| Formula | Symmetry | Case | measured | Functional | Remark | Result |
|---|---|---|---|---|---|---|
| 3R-NbS2 | - | sheet, 5L | - | rev-vdW-DF2 | - | electronic density of states near the Fermi level (within about 0.2 eV) 0.924 states/eV per atom |
| rutile-type F2V | - | C substituting for F (C_F), doped at 1 in 16, biaxially strained by +0.5% in the (001) plane | - | GGA-PBEsol | - | lattice parameter along the a axis 4.756 angstrom; lattice constant c 3.159 angstrom; mean distance between the dopant and its 3 nearest neighbours 1.880 angstrom; relative variation of the volume per atom -2.212 % |
| Co2Cu | P-3m1, #164 | Ni substituting for Co (NiCo), 1 in every 18 substituted | - | GGA-PBEsol | - | substitutional energy -0.02 eV |
| Ga3AlN4 | Amm2 | neutral Al vacancy, 32-atom cell | - | GGA-PBEsol | doubtful: the moment doesn't fit the electron count, so bands are partly filled on this k-mesh | total magnetization of the cell 2.5 Bohr magnetons; highest spin moment of any atom 0.440 Bohr magnetons |
| ScZrGa2 | Pmmm | (110) surface, 4.8 Å film | - | GGA-PBEsol | - | avg. NN distance r_NN 2.863 angstrom; film thickness measured between the outermost atomic centers 2.526 angstrom; minimum nearest-neighbour distance 2.839 angstrom |
| (100) Ni4TiW surface | C2/m, #12 | d_slab = 11.7 Å | - | WC | - | electronic density of states near the Fermi level (within about 0.2 eV) 0.944 states/eV per atom |
| Ru | Fm-3m | (111) surface, 13.0 Å film | Ru (hcp, P63/mmc): work function 4.52 eV (photoelectric) | MS2 | - | vacuum work function 5.03 eV |
| Cd3HgTe4 | P-43m, #215 | S substituting for Te (STe), 1 in every 16 substituted | Cd0.75Hg0.25Te (alloy, F-43m): optical gap 1.15 eV (film, electrodeposited as x = 0.72, annealed at 300 C with Hg loss, optical absorption) | GGA-PBE | - | calculated largest eigenvalue gap in the neighborhood of the Fermi level 0.457 eV; calculated ε(lowest unoccupied) − ε(highest occupied) 0.457 eV |
| CrN3TiZr | Imm2, #44 | - | - | GGA-PBEsol | - | net spin moment 0.36 μ_B/atom |
| BC7Cs | Amm2, #38 | - | - | GGA-PBEsol | - | lattice parameter along the a axis 5.899 angstrom; unit cell dimension b 5.049 angstrom; lattice constant c 8.746 angstrom |
| HSi3 | - | sheet | - | vdW-DF2 | - | electron affinity 3.95 eV |
| GeSi3 | R-3m, #166 | - | - | GFN1-xTB (tight binding) | - | electronic density of states near the Fermi level (within about 0.4 eV) 0.717 states/eV per atom |
| Hg5S2Se2Te | Imm2 | (100) surface, 8.7 Å film | - | GGA-PBE | doubtful: it includes the strain energy of another functional's geometry | surface formation energy 0.10 J m-2 |
| GeN8Si5 | Pm, #6 | O substituting for N (ON) (site 5 of 8), 1 in every 16 substituted | - | GGA-PBEsol | doubtful | total magnetization of the cell 0.322 Bohr magnetons; highest spin moment of any atom 0.030 Bohr magnetons |
| rhombohedral Bi | R-3m, #166 | - | volume 35.38 Å³/atom (diffraction) | GGA-PBE | - | volume per atom 36.7 Å^3/atom |
| (11-20) GeSi4Sn surface | P3m1, #156 | H-terminated 8.1 Å slab | - | HSE06@PBE | - | ionization potential (IP) 5.00 eV |